CuC₂N₄H₃ in P2₁/c | r2SCAN+rVV10 | V/N: 9.0 Å³ per atom; vs experimental value: volume = 9.71 Å³/atom (293 K, diffraction)
Ti₅Se in C2/m | r²SCAN | V/N: 16.8 Å³ per atom